Q: What does r²SCAN+rVV10 give for K2PbCl6 [P-31m]?
A: The formation energy per atom is -1.50 eV atom⁻¹.

Task: estimate the r²SCAN, static, by perturbation theory result for lead titanium oxide (PbTiO₃) [No. 160].
Answer: powder average of the second-order non-linear coefficient d at zero frequency 16.10 pm/V and max. static d_eff (all polarizations parallel) 27.58 pm/V

Task: estimate the r²SCAN+rVV10 result for barium actinium gold silicide (Ba₂AcAu₃Si₃) [No. 194].
Answer: calculated band gap 0.00 eV

Q: What does r²SCAN give for PdK₂BrF₃ [No. 38]?
A: The density is 3.79 g/cc, the E_compound − E_competing phases is 4 meV/atom and the cohesion energy is 3.52 eV atom⁻¹.

Task: estimate the r²SCAN+rVV10 result for Pb₃As₂O₈ [No. 14].
Answer: average volume per atom 14.9 Å3/atom
Experimentally, it has a volume of 15.04 Å³/atom (diffraction).

Q: What does r²SCAN+rVV10 give for Pb₂RuC₆N₆ [No. 147]?
A: The lowest Γ-point optical vibrational wavenumber is 64 cm⁻¹ and the highest zone-centre vibrational frequency including the LO shift is 2179 cm⁻¹.

Q: What does r²SCAN give for zirconium arsenide (ZrAs) [No. 225]?
A: The phonon-limited resistivity at 300 K along the most conductive direction (r2SCAN) is 41.07 μΩ·cm.

Q: What does HSE06 give for cooperite (PtS)?
A: The net magnetic moment μ is 0.00 μB/atom.